DFT results

Y2Ir2Cu (Immm, no. 71) was studied in HLE17, where its calculated electronic band gap equals 0.00 eV.
CuPN2 (I-42d, no. 122) (+1.5% uniaxial strain along [110]) was studied in r2SCAN meta-GGA, where its mean atomic volume equals 9.6 A^3/atom.
BaSrCl4 (P4/mmm, no. 123) (1 + 1 superlattice) was studied in DFT (PBEsol), where its direction-averaged optical dielectric constant equals 3.037, its directionally averaged lattice thermal conductivity κL at room temperature equals 2.019 W/m·K, its lattice thermal conductivity κ⊥ (normal to c) at room temperature equals 2.125 W/m·K, its κL,c(300 K) equals 1.807 W/m·K, its direction-averaged lattice contribution to the thermal conductivity at room temperature with every element isotopically pure equals 2.034 W/m·K and its long-wavelength refractive index n∞ averaged over polarisation directions equals 1.743.
K2TeSe3 (Cc, no. 9) was studied in DFT (PBEsol), where its mean first-shell distance ⟨R⟩ for the Se site equals 2.548 Å.
Measurements on Fe (Fm-3m) find a volume of 11.58 Å³/atom (diffraction). Fe (Fm-3m) was studied in MEAM (force field), where its mean atomic volume equals 11.8 A^3/atom.
Within PET-OMat-S (machine-learned potential), ZnTa3B8 (P6/mmm, no. 191) is found to have a mean atomic volume of 9.3 A^3/atom.
Within PET-OMat-S (machine-learned potential), FeB-type MnB (Pnma) (remark: without LO-TO splitting) is found to have an ω_max(Γ) of 754 cm-1.
Within MS2, TaRu2Co (P4/mmm, no. 123) is found to have a mean atomic volume of 13.4 A^3/atom.
Ba2SrZnS4 (Cmmm, no. 65) was studied in WC, where its mh* (harmonic average over directions) equals 0.510 m₀.
1T-Li2NiO2 was studied in rigid-ion Morse (force field) (remark: without LO-TO splitting), where its ω_max(Γ) equals 684 cm-1.
LuLiSTe (R-3m) was studied in DFT (PBEsol), where its heat of formation equals -1.49 eV atom⁻¹.
Within HSE06 hybrid DFT, LaLuZrGa2 (I-4m2) is found to have a heat of formation of -0.45 eV atom⁻¹.
Within HSE12s, NiCuGa (Amm2, no. 38) is found to have a mean atomic volume of 14.3 A^3/atom.
Li7TaO6 (R3, no. 146) (-2.4% uniaxial strain along [0001]) was studied in r2SCAN meta-GGA, where its lattice constant a equals 5.556 Å, its unit-cell parameter c equals 14.22 Å, its ρ_calc equals 4.265 g/cm³, its ⟨dNN⟩ equals 1.914 Å, its shortest bond length from O to its first coordination sphere equals 1.855 Å and its longest O–neighbour distance in the first coordination sphere equals 2.065 Å.
Ag2N2C2SO (Pm, no. 6) was studied in r2SCAN+D3(BJ), where its mean atomic volume equals 16.5 A^3/atom.
Within r2SCAN meta-GGA, ilmenite CdSnO3 (R-3) (+2.4% biaxial strain in the (10-10) plane) is found to have an E_strain of 9.677 meV atom⁻¹ and a half-trace of the in-plane stress tensor (compression negative) of 4.844 GPa.
Within v2-sregTM, Ba2MgTeO6 (Fm-3m, no. 225) (remark: doubtful) is found to have a mh* (harmonic average over directions) of 1.274 m₀.
BaMgAg2Al2 (P-3m1, no. 164) was studied in DFT (PBEsol), where its mean atomic volume equals 23.4 A^3/atom.
Within EAM (force field), Ta2CuAl5 (P4/mmm, no. 123) is found to have a c11 of 151.7 GPa, a c12 of 166.6 GPa, a c13 of 96.01 GPa, a c33 of 123.7 GPa and a c44 of 37.91 GPa.
Within DFT-LDA, NaCa2TaO5 (Immm, no. 71) is found to have a mean atomic volume of 13.5 A^3/atom.
Experiment gives AlN (F-43m) a highest zone-centre phonon of 646 cm⁻¹ (film, infrared spectroscopic ellipsometry). Within BEEF-vdW, AlN (F-43m) (remark: without LO-TO splitting) is found to have an ω_max(Γ) of 639 cm-1.
Within PBE0-1/3, Ba2ZrGeO6 (Fm-3m) is found to have a calculated minimum direct band gap of 7.220 eV.
ScGa4AlAs6 (P3m1, no. 156) was studied in DFT (PBEsol) (remark: without LO-TO splitting), where its ω_max(Γ) equals 362 cm-1.
As measured, unstrained AgAlO2 (Pna21) has a band gap of 2.95 eV (powder). AgAlO2 (P6_3/mmc, no. 194) (+2% biaxial strain in the (0001) plane, other dimensions held) was studied in GLLB-SC, where its calculated electronic band gap equals 2.62 eV.
Within PET-OMat-S (machine-learned potential), NaAgHgSiTe4 (I-4, no. 82) (remark: without LO-TO splitting) is found to have an ω_max(Γ) of 328 cm-1.
FrRb2H3 (P-3m1, no. 164) was studied in r2SCAN meta-GGA, where its mean atomic volume equals 29.4 A^3/atom.
La2Mn2O3S2 (I4/mmm, no. 139) was studied in HSE06 hybrid DFT, where its calculated minimum direct band gap equals 3.086 eV and its max. atomic spin moment ms equals 4.206 Bohr magnetons.
Ag2Rh5 (I4/mmm, no. 139) (+3% uniaxial strain along [001]) was studied in r2SCAN meta-GGA, where its lattice constant a equals 2.698 Å, its unit-cell parameter c equals 28.61 Å, its ρ_calc equals 11.65 g/cm³, its ⟨dNN⟩ equals 2.672 Å, its shortest bond length from Ag to its first coordination sphere equals 2.698 Å and its longest Ag–neighbour distance in the first coordination sphere equals 3.011 Å.
Within HISS, RuPdO4 (Cmmm, no. 65) (remark: doubtful) is found to have a calculated electronic band gap of 0.46 eV.
Within HSE06 hybrid DFT, InBNP (P3m1, no. 156) (at 7.5 GPa) is found to have a lattice constant a of 3.288 Å, a unit-cell parameter c of 5.599 Å, a ρ_calc of 5.404 g/cm³, a ⟨dNN⟩ of 1.794 Å, a shortest bond length from B to its first coordination sphere of 1.523 Å and a longest B–neighbour distance in the first coordination sphere of 1.523 Å.
ReAl5 (Amm2, no. 38) was studied in PET-OMat-S (machine-learned potential), where its mean atomic volume equals 15.1 A^3/atom.
Ba2GeS2Se2 (P2_1/m, no. 11) was studied in DFT (PBEsol), where its speed of sound (shear waves, polycrystal) equals 1.866 km s⁻¹ and its Debye temperature from elastic constants equals 203.3 K.